| Compound | Space group | System | Theory | Remark | top zone-centre optical mode [cm-1] | experiment |
|---|---|---|---|---|---|---|
| FeSi2 | Fm-3m | +1% biaxial strain in the (111) plane, other dimensions held | GGA-PBEsol | without LO-TO splitting | 313 | - |
| LaHCl2 | P63/mmc | - | rVV10 | without LO-TO splitting | 1076 | - |
| Sn2PbSi | R3m | - | r²SCAN | without LO-TO splitting | 312 | - |
| M'-type YTaO4 | - | - | GGA-PBEsol | without LO-TO splitting | 801 | highest zone-centre phonon 818 cm⁻¹ (M' (modified monoclinic), powder, Raman-active modes only, Raman spectroscopy) |
| RbBa2TaO5 | Immm | (010) biaxial strain, ε = -0.8% | r²SCAN | without LO-TO splitting | 686 | - |
| NaLiBe2As2 | P-3m1 | - | r²SCAN | without LO-TO splitting | 599 | - |
| HfPt2Au | P4/mmm | - | r²SCAN | without LO-TO splitting | 147 | - |
| SiSSe | C2/m | at 2 gigapascals | HSE06+D3 | without LO-TO splitting | 597 | - |
| CrNi2Ag | P4/mmm | - | MACE-MPA-0 (machine-learned potential) | without LO-TO splitting | 259 | - |
| Ga3AlAs3Bi | R3m | - | GGA-PBEsol | without LO-TO splitting | 330 | - |
| BaMgGa3 | I-4m2 | - | HSE | without LO-TO splitting | 228 | - |
| RbAgC2 | P4/mmm | - | r²SCAN+D3(BJ) | without LO-TO splitting | 2017 | highest zone-centre phonon 1961 cm⁻¹ (powder, Raman) |